According to PET-OMAD-S (machine-learned potential), silicon carbide (No. 194) has a bulk modulus K of 194 GPa. Measurements on SiC (phase not stated) find a bulk modulus of 220 GPa (approximate).
At the PBE level, RuAsBr (P-6m2) (on the lattice of MoAsBr) shows a DOS near EF (about ±0.2 eV) of 1.213 states/eV per atom and a largest local magnetic moment (spin contribution) of 0.000 μ_B.
According to LDA, TiSi₅N₈ (No. 82) (remark: doubtful) has an electron band mass of 3.22 m₀.
According to SevenNet-0 (machine-learned potential), Sr₂Zr₂O₃Se₃ (No. 47) has a formation enthalpy of -2.2 eV atom⁻¹.
According to PBEsol, BaCuF₄ (No. 36) has an a of 4.302 angstrom, a lattice constant b of 14.00 angstrom, a unit-cell parameter c of 5.593 angstrom, a mass per unit volume of 5.459 g/cm^3, an average nearest-neighbour interatomic distance of 2.085 angstrom and a min. Cu–1NN distance of 1.928 angstrom. In experiments on BaCuF4 (Cmc21), a = 4.476, b = 13.972, c = 5.551 Å (diffraction, on the paper's own axes).
According to HSE06, a sheet of BiSb₃Se₂Te₄ (+1.6% uniaxial strain in its plane, at right angles to a shortest lattice vector, other dimensions held) has a calculated Eg^dir of 1.280 eV.
At the MACE-MPA-0+D3(BJ) (machine-learned potential) level, lithium hydroxide (No. 160) shows a bulk modulus K of 62 GPa. In the lab, LiOH (P4/nmm) shows a bulk modulus of 11.4 GPa (neutron powder diffraction).
According to PBE, Ba₂SeS (No. 123) has a lowest q = 0 optical phonon frequency ν_opt (minus sign if imaginary) of 57.12 1/cm.
According to PBE, ScFeGe (No. 189) (no spin) has an average volume per atom of 15 Å3/atom.
According to PBE, Cu₂TeSe (No. 187) (at 6 GPa) has a DOS near EF (about ±0.4 eV) of 0.344 states/eV per atom.
According to PBEsol, MnRuAs (P-62m) (at 6 GPa) has a net magnetic moment μ of 1.3 μB per atom. In the lab, MnRuAs (P-62m) at ambient pressure shows a saturation moment per atom of 1.32 μB (powder, saturation magnetization).
According to PBEsol, Ti₂V₂Mn₂FeCo (No. 99) (+2% uniaxial strain along [001]) has a mean transverse strain ε_trans of -0.491 %.
At the PBE level, Na₂Sn₂O₅ (No. 123) shows a mass per unit volume of 4.713 g/cm^3, an average nearest-neighbour interatomic distance of 2.167 angstrom, an a of 3.943 angstrom, a unit-cell parameter c of 8.236 angstrom and an average distance from the Sn site to its 5 nearest neighbors of 2.023 angstrom.
At the r2SCAN+rVV10 level, Pb₅C₄Ge (No. 160) shows a DOS near EF (about ±0.2 eV) of 0.174 states/eV per atom.
At the revPBE level, lithium monoarsenide (No. 123) (remark: doubtful) shows a mean magnitude of the group velocity on the Fermi surface of 12.35 10⁵ m/s.
At the AM05 level, beta-quartz silica shows an average volume per atom of 14 Å3/atom. Measurements on it find a volume of 13.23 Å³/atom (diffraction).
At the r2SCAN level, K₃PS₂Se₂ (No. 42) shows an electron band mass of 0.84 m₀.
According to HSEsol, Eu₂STe (No. 123) has a net magnetic moment μ of 3.5 μB per atom.
According to PBEsol, Mn₃AlC (No. 221) has a net magnetic moment μ of 0.8 μB per atom. In experiments on it, the saturation moment per atom is 0.726 μB (powder, 77 K, Faraday balance).
According to PBEsol, Sc₂GeSiO₇ (No. 8) has an average volume per atom of 12 Å3/atom.
According to LDA, Mg₂Ni₃Ga (No. 166) (+4.5% uniaxial strain along [1-100]) has a calculated bandgap energy of 0.0 eV.
At the LAK level, AgInClBr (Amm2) shows a calculated Eg^dir of 2.389 eV.
According to HSE06@PBE, SnSiO₄ (No. 4) (-0.5% biaxial strain in the (010) plane) has a calculated bandgap energy of 4.2 eV.
At the PET-OMat-S (machine-learned potential) level, hexagonal nickel nitride (+2% biaxial strain in the (0001) plane, other dimensions held) shows a strain energy of 10.04 meV/atom and a direction-averaged in-plane stress σip (positive for tension) of 7.726 GPa.